Simulation summary

According to HSE06@PBE, In5AlP6 [Cm] (-2% uniaxial strain along [001]) has a theoretical smallest direct gap of 1.662 eV.

Experiment gives unstrained AlSb (F-43m) a smallest direct gap of 2.3 eV (300 K). At the DFT-PBE level, AlSb [#216] (+0.8% uniaxial strain along [110]) shows a theoretical smallest direct gap of 1.249 eV.

According to HSE06@PBE, Na2WO4 [Fd-3m] has a theoretical smallest direct gap of 6.662 eV.

At the PBE0 level, Cu2CaS2 [#139] shows a theoretical smallest direct gap of 2.905 eV.

Experimentally, MgGeN2 (Pna21) has a band gap of 4.28 eV (film, optical transmittance). According to DFT-r2SCAN, wurtzite-derived MgGeN2 has a theoretical smallest direct gap of 3.354 eV.

At the DFT (LDA) level, VOF3 [#14] (+1.5% biaxial strain in the (010) plane, other dimensions held) shows a theoretical smallest direct gap of 3.300 eV.

At the HSE06@PBE level, ZnCdGe2O6 [#146] (on the lattice of CdZnSn2O6) shows a theoretical smallest direct gap of 2.470 eV.

At the PBE0@PBE level, wurtzite SnC [#186] shows a theoretical smallest direct gap of 2.154 eV.

At the DFT (LDA) level, WSeTe [#164] (-1% biaxial strain in the (0001) plane) shows a theoretical smallest direct gap of 1.383 eV.

At the DFT-PBEsol level, Ga2InScO6 [#156] (+1% biaxial strain in the (0001) plane) shows a theoretical smallest direct gap of 1.843 eV.

Measurements on Ga2S3 (Cc) find a band gap of 3.2 eV. At the DFT-r2SCAN level, Ga2S3 [#167] shows a theoretical smallest direct gap of 1.253 eV.

According to LDA+U, Ta3SbN4O4 [#8] has a theoretical smallest direct gap of 2.188 eV.

Measurements on unstrained Nb2O5 (orthorhombic, Pbam) find a band gap of 3.5 eV. At the DFT-PBE level, Nb2O5 [#55] (-0.75% biaxial strain in the (010) plane) shows a theoretical smallest direct gap of 2.592 eV.

At the BLYP level, InAlO3 [#155] (on the lattice of ScInO3) shows a theoretical smallest direct gap of 1.752 eV.

At the PBE0@PBE level, Ga4Te3S [P3m1] (-3% biaxial strain in the (0001) plane, other dimensions held) shows a theoretical smallest direct gap of 1.724 eV.

According to LAK, Al4Se3S [#156] (-0.8% biaxial strain in the (0001) plane) has a theoretical smallest direct gap of 3.061 eV.

At the HSE06@PBE level, AlGa2P3 [#44] shows a theoretical smallest direct gap of 2.695 eV.

According to HSE06@PBE, alpha-NaOH has a theoretical smallest direct gap of 4.537 eV.

According to HSE06@PBE, AlIn5P3As3 [#156] (+5.4% shear strain between [11-20] and [1-100]) has a theoretical smallest direct gap of 0.782 eV.

At the PBE0@PBE level, AlGaIn2O6 [#146] (+3% shear strain between [11-20] and [1-100]) shows a theoretical smallest direct gap of 4.598 eV.

Experiment gives AgF (Fm-3m) a smallest direct gap of 4.63 eV (single crystal, direct transition at zone centre). At the revPBE level, B1 AgF (remark: doubtful: the gap is so narrow that the bands may be crossed or inverted) shows a theoretical smallest direct gap of 1.289 eV.

At the HSE06@PBE level, AlB2N3 [#8] (+2% uniaxial strain along [001], other dimensions held) shows a theoretical smallest direct gap of 4.592 eV.

As measured, Al2GaN3 (alloy, P63mc) has a band gap of 4.87 eV (film, optical transmittance and reflectance). At the PBE0@PBE level, Al2GaN3 [#8] (Cm order with 44% unlike pairs) shows a theoretical smallest direct gap of 5.121 eV.

At the GW (G₀W₀@PBEsol) level, tetragonal LaOCl shows a theoretical smallest direct gap of 6.992 eV.